{"formula": "Cd9Zn2HgS12", "sg": "Cm, monoclinic", "xc": "Stillinger-Weber (force field)", "volume [Å³/atom]": 24}
{"formula": "TiW2CN2", "sg": "P-6m2, hexagonal", "case": "Mo(W), 1 of 8 replaced", "xc": "rev-vdW-DF2", "density of states within about 0.4 eV of the Fermi level [states/eV per atom]": 0.252}
{"formula": "WSSe", "sg": "P-3m1", "case": "neutral Se-on-S antisite, 24-atom cell", "xc": "GFN1-xTB (tight binding)", "theoretical widest gap near the Fermi level [eV]": 1.387, "theoretical gap between filled and empty levels [eV]": 1.387, "experiment": "WSSe (P3m1): optical gap 1.89 eV (film, 1 layer, 4 K, reflectance contrast and photoluminescence)"}
{"formula": "tetragonal chromium monoboride", "xc": "PBEsol", "lattice constant a [Å]": 2.893, "lattice constant c [Å]": 15.54, "density [g/cm³]": 6.417, "mean distance to the nearest neighbour [Å]": 1.953, "shortest distance between two atoms [Å]": 1.769, "experiment": "a = 2.94, c = 15.72 Å (MoB type (low-temperature modification)), density 6.14 g/cm³ (tetragonal, theoretical density)"}